Computed values

When Nb₁₂Sb₃Ta in #47 is calculated with vdW-DF-cx, the average DOS within approximately ±0.4 eV of the Fermi level is 0.770 states/eV per atom.
When the point defect V_Pt⁰ in F₉PdPt₂ in #150 (calculated in a cell of 36 atoms) is calculated with r²SCAN (remark: doubtful: a missing or small moment may come from starting with too little spin, or none), the average DOS within approximately ±0.4 eV of the Fermi level is 0.488 states/eV per atom.
We ran r²SCAN+SOC on Ta3Nb4N7 in Amm2 and found that its average DOS within approximately ±0.4 eV of the Fermi level is 0.071 states/eV per atom.
We ran PBEsol on the point defect C_N (site 3 of 6) in N₆Nb₃TiZr₂ in #156 (1 out of 24) and found that its average DOS within approximately ±0.4 eV of the Fermi level is 0.368 states/eV per atom.
We ran HSE06 on Mg2AgGeTe4 in I-42m and found that its average DOS within approximately ±0.4 eV of the Fermi level is 0.296 states/eV per atom.
When Ga₅InN₅Sb in #156 is calculated with r²SCAN-L, the average DOS within approximately ±0.4 eV of the Fermi level is 0.102 states/eV per atom.
When the point defect Ag_Ni (next to 2 In, 8 Ni and 2 Ta) in InNi₆Ta in #123 (1 out of 24) is calculated with SG4, the average DOS within approximately ±0.4 eV of the Fermi level is 0.437 states/eV per atom.
We ran HSE06 on the point defect Nᵢ⁰ in N₄TiZr₃ in #65 (calculated in a cell of 32 atoms) and found that its average DOS within approximately ±0.4 eV of the Fermi level is 0.279 states/eV per atom.
We ran PBEsol on Pb substituting for Al (site 1 of 3) in Sr2Ag3ZnAl4 in P-4m2 (6.25% Pb) and found that its average DOS within approximately ±0.4 eV of the Fermi level is 0.477 states/eV per atom.
We ran r²SCAN-L on the point defect Sn_Cr (next to 4 Cr and 4 Ti) in Cr₂MnTi in #216 (1 out of 16) and found that its average DOS within approximately ±0.4 eV of the Fermi level is 0.800 states/eV per atom.
When CsCl-type iron monosilicide is calculated with r²SCAN, the average DOS within approximately ±0.4 eV of the Fermi level is 0.505 states/eV per atom, the modulus of rigidity (Hill average) is 130.5 GPa, the Hill-averaged Young's modulus is 336.8 GPa, the elastic tensor component C11 is 510.8 GPa, the elastic tensor component C12 is 146.8 GPa and the elastic tensor component C44 is 104.2 GPa. Experimentally, FeSi (P213) has a shear modulus of 116.5 GPa (ultrasonic interferometry with synchrotron X-rays) and a Young's modulus of 310 GPa.
We ran HSE06 on the point defect Se_S in cobalt sulfarsenide (CoAsS) in #31 (1 out of 8) and found that its average DOS within approximately ±0.4 eV of the Fermi level is 0.010 states/eV per atom.
When Sc4AsTe4 in C2/m is calculated with MGGAC, the average DOS within approximately ±0.4 eV of the Fermi level is 0.341 states/eV per atom.
We ran optB88-vdW on the point defect Ir_Ru in PRuTa in #62 (1 out of 8) and found that its average DOS within approximately ±0.4 eV of the Fermi level is 0.381 states/eV per atom.
When the point defect Taᵢ⁰ in MoNb₂P₅Ta₂ in #187 (calculated in a cell of 30 atoms) is calculated with r²SCAN+SOC, the average DOS within approximately ±0.4 eV of the Fermi level is 0.356 states/eV per atom.
When Sn substituting for Sb in Ti10Al3Sb3 in P-62m (1 in 6) is calculated with SCAN+rVV10, the average DOS within approximately ±0.4 eV of the Fermi level is 0.791 states/eV per atom.